DFT results

Calculations on KMnCl₃ (Pm-3m) ((111) in-plane biaxial strain of -3%, no out-of-plane cell relaxation) with PBEsol (remark: doubtful) yield a conduction-band effective mass of 2.24 m_0.
Calculations on ZnV2O4 (I41/amd) (+1% biaxial strain in the (100) plane) with PBEsol+DMFT yield a long-time d-shell moment in the paramagnet (maximum over sites) of 1.911 Bohr magnetons and a largest instantaneous d-shell magnetic moment of 2.138 Bohr magnetons.
With PET-OMat-S (machine-learned potential), we obtain for CoPd₇ (Fm-3m) a volume of 15 Å3/atom.
With rev-vdW-DF2, we obtain for ZrTeSe₄ (C2/m) (under biaxial strain of -3% in the (100) plane) a conduction-band effective mass of 0.40 m_0.
With LDA, we obtain for naphthalene (C₁₀H₈) (at 1 GPa) a calculated energy band gap of 2.9 eV. Experiment gives C10H8 (P21/c) at ambient pressure a band gap of 5.0 eV (lower end of the quoted range of measured gaps).
With BEEF-vdW, we obtain for NbTiCo₁₀ (R-3) (remark: doubtful) a volume of 12 Å3/atom.
With optB86b-vdW, we obtain for C₅H₃ClN₂O₂ (P1) a calculated direct band gap of 2.748 eV.
Calculations on KNaCdSnS₄ (I-4) (strained +1.5% in shear between [100] and [001]) with LAK yield a directional harmonic mean hole mass ⟨1/mh*⟩⁻¹ of 0.999 m_0.
Calculations on EuFCl (P4/nmm) (under uniaxial strain of -1% in the [001] direction) with r²SCAN yield a largest local spin magnetic moment μ_spin of 6.597 Bohr magnetons, an E(ε) − E(0) of 0.388 meV per atom and a uniaxial stress (+ tensile, − compressive) of -0.520 GPa.
With r²SCAN, we obtain for Ni₃B₂ (Immm) (uniaxially strained by +2% along [001], zero transverse strain) an average nearest-neighbor distance of 1.971 angstrom, a distance from nickel to the closest atom in its first coordination shell of 2.018 angstrom and a longest Ni–neighbour distance in the first coordination sphere of 2.772 angstrom.
With PET-OMat-S (machine-learned potential), we obtain for RuRhAl₄ (Cmmm) (remark: without LO-TO splitting) a top zone-centre optical mode of 406 cm⁻¹.
With PBEsol, we obtain for La₂PtCuAl₄ (Amm2) an electronic density of states near the Fermi level (within about 0.2 eV) of 0.393 states/eV per atom, a G_VRH of 42.58 GPa, a Young's modulus (Voigt–Reuss–Hill average) of 109.3 GPa, a VRH Poisson's ratio of 0.283, a polycrystalline longitudinal sound velocity of 4.629 km s⁻¹ and a speed of sound (shear waves, polycrystal) of 2.544 km s⁻¹.